DFT results

[PBEsol] L10 NiPt (space group P4/mmm), (110) face, t_film = 7.6 Å: work function = 5.39 eV
[LDA] ScGa (space group Pm-3m), (110) face, t_film = 9.5 Å: work function = 3.97 eV
[PBEsol] RuCoNi (space group P3m1), (11-20) surface, 3.9 Å film: work function = 4.50 eV
[PBE] ordered Sn0.5Ge0.5 (space group R-3m), (0001) face, H-passivated thin film, t = 21.2 Å: work function = 4.54 eV
[PBEsol+D3(BJ)] Zn2NCl (space group R3m), freestanding sheet, 3 monolayers (remark: doubtful: the k-mesh, or the interpolation on it, may be too coarse): work function = 3.66 eV
[LDA] ZrTiSi2 (space group Pmn21), (100) surface, 3.7 Å film: work function = 4.26 eV
[PBEsol] FePt (iron platinum) (space group R-3m), (11-20) face, t_film = 8.1 Å: work function = 4.86 eV
[PBE] WSiC2 (space group P6_3mc), (11-20) face, t_film = 7.8 Å: work function = 4.63 eV
[PBEsol] ordered Si1.5Ge0.5C (space group I-4m2), (100) face, t_film = 6.5 Å: work function = 4.55 eV
[r²SCAN] 1T-niobium diselenide (space group P-3m1), freestanding sheet, layer count 1: work function = 5.03 eV [experiment: NbSe2 (P63/mmc): work function 5.9 eV]
[PBE] epsilon-Ti2N (space group P42/mnm), (001) surface, 6.1 Å film: work function = 3.15 eV
[rev-vdW-DF2] Ti2W3 (space group C2/m), (100) surface, 12.9 Å film: work function = 4.57 eV
[PBEsol] Co2Cu (space group P-3m1), (10-10) surface, 10.7 Å film: work function = 4.62 eV
[r2SCAN+D3(BJ)] PdNb2S3Se3 (space group Cm), sheet, 2 layers (remark: doubtful): work function = 5.50 eV
[PBE] Zr2PbSi (space group Pmn21), (100) surface, 6.0 Å film: work function = 3.89 eV
[PBE] TaMo4, (0001)-oriented film, around 14 Å thick, {111} surface in the parent cubic setting, substitutional Nb on the outermost Mo sites: work function = 3.46 eV
[PBEsol] TaNb2Al9 (space group Immm), (001) surface, 11.5 Å film: work function = 4.40 eV
[LDA] rock-salt NbC (space group Fm-3m), (001) surface, 13.4 Å film: work function = 4.07 eV [experiment: NbC (Fm-3m): work function 3.8 eV]
[LDA] YRh2Si2 (space group I4/mmm), (100) face, t_film = 8.0 Å: work function = 4.21 eV
[PBEsol] hcp Co (space group P63/mmc), (0001) surface, 18.1 Å film: work function = 5.09 eV [experiment: work function 5.1 eV (hcp, (0001) face, 300 K, photoemission)]
[PBEsol] PtNiGeSi (space group Pmn2_1), (100) face, t_film = 7.1 Å: work function = 4.82 eV
[PBEsol] auricupride (AuCu3), (111) face, t_film = 8.6 Å: work function = 5.03 eV
[PBE+D3] Sn3S2Te4, freestanding sheet (remark: doubtful): work function = 5.15 eV
[PBEsol] TiMnSi2 (space group Pmn2_1), (100) face, t_film = 5.6 Å: work function = 4.49 eV